CuRhPt2Al4 (P4mm) / PET-OMat-S (machine-learned potential) / Voigt–Reuss–Hill shear modulus 34.11 GPa / Hill-averaged Young's modulus 95.68 GPa / elastic modulus C11 172.4 GPa / elastic modulus C12 165.9 GPa / elastic modulus C13 147.6 GPa / elastic modulus C33 203.8 GPa
Sn2SSe3 (C2) / PET-OMat-S (machine-learned potential) / cell volume per atom 33.5 Å^3/atom
Hf3RuCN3 (Pm-3m) / PBEsol / K0 281 GPa
InSnBi (F4̄3m) / SOGGA / cell volume per atom 32.1 Å^3/atom
PbSn2Se2Te (P3m1) / PET-OMAD-S (machine-learned potential) / Voigt–Reuss–Hill shear modulus 23.04 GPa / Hill-averaged Young's modulus 59.32 GPa / elastic modulus C11 77.08 GPa / elastic modulus C12 24.20 GPa / elastic modulus C13 38.62 GPa / elastic modulus C33 61.55 GPa
AgIn₃Sb₂Te₂ (P4̄m2), +2% biaxial strain in the (001) plane / BLYP / cell volume per atom 39.2 Å^3/atom
beta-hafnium molybdate, +2% biaxial strain in the (001) plane / PBEsol / lowest optical-branch frequency at the BZ center (negative for an imaginary mode) 66.62 cm-1 / average ε∞ 4.783 / mean long-wavelength refractive index 2.187
MoN (molybdenum mononitride) (Pm3̄m) / SCAN / DOS near EF (about ±0.2 eV) 0.352 states/eV per atom
CsTaAs2 (I-42d) / r2SCAN (remark: without LO-TO splitting) / highest Γ-point phonon frequency 320 cm-1
Ti5MoAl2C4 (P-3m1) / AM05 / cell volume per atom 12.4 Å^3/atom
Ba2CuSi (R3m) / PET-OMAD-S (machine-learned potential) / cell volume per atom 35.5 Å^3/atom
C54-titanium disilicide, +2.4% uniaxial strain along [100] / HSEsol / calculated energy gap 0.00 eV; vs experiment: unstrained TiSi2 (Fddd): band gap 0 eV (a metal, no gap)
HfPtCu4 (F-43m) / PBEsol / ΔEf -0.41 eV/atom
ScSnIO₆ (P312), +1.2% biaxial strain in the (0001) plane / r2SCAN / strain perpendicular to the (0001) plane -1.347 %
Y2MnZnC (P4/mmm) / r2SCAN / net magnetic moment μ 0.61 μB per atom
Ge₄S₂SeTe (P4mm) / LAK / calculated smallest valence-to-conduction band gap at the same k-point 0.708 eV
Ga₄Al₃P₃Sb₄ (R3m) / PBEsol / ΔEf -0.19 eV/atom
Ba₂ZrTiN₄ (P4mm), -1.2% biaxial strain in the (001) plane / LAK / cell volume per atom 17.5 Å^3/atom
Cr₃ReFe₂Al₂ (Fmmm) / HSE06 / K0 253 GPa
AlB₂P₃ (P3m1), -1.5% uniaxial strain along [0001] / r2SCAN / cell volume per atom 14.3 Å^3/atom
PbSnTe2 (Pmmn) / r2SCAN / calculated energy gap 0.53 eV
TaPt₂ (I4/mmm) / r2SCAN / cell parameter a 3.393 Å / unit-cell edge length c 8.445 Å / mass per unit volume 19.51 g/cm^3 / mean nearest-neighbour (NN) spacing 2.742 Å
Sr₃CaCl₄Br₄ (Cm) / optB88-vdW / cell volume per atom 31.3 Å^3/atom
Y₂ScPt₆Pd₃ (C2/m), -0.75% biaxial strain in the (010) plane / PBEsol / cell volume per atom 16.2 Å^3/atom
BaCuO₄ (P1̄) / PBEsol (remark: doubtful) / average ε∞ 7.134 / mean long-wavelength refractive index 2.671
Mo3Rh (Fm-3m) / PET-OMat-S (machine-learned potential) / cell volume per atom 15.5 Å^3/atom
MgScIrPt (F4̄3m) / PBEsol / ΔEf -0.86 eV/atom
Ag₂GeMoN₄ (I4̄) / LDA / effective mass of electrons 0.84 m0
NbSi₃CGe₃ (Amm2) / LDA / DOS near EF (about ±0.2 eV) 0.379 states/eV per atom
LiAg5Sb2O8 (P-4) / r2SCAN (remark: doubtful: the cell and its end members may not have kept one structure) / energy relative to the composition-weighted average of Ag₃SbO₄ and Li₃SbO₄ in their P4̄3n forms 1.686 meV per atom
ZrPt₂S₂Se₄ (C2/m) / r2SCAN+rVV10 (remark: without LO-TO splitting) / highest Γ-point phonon frequency 342 cm-1
Cu2CdSiSTe3 (Cm) / r2SCAN / mean bond length between the Si site and its 4 nearest neighbours 2.452 Å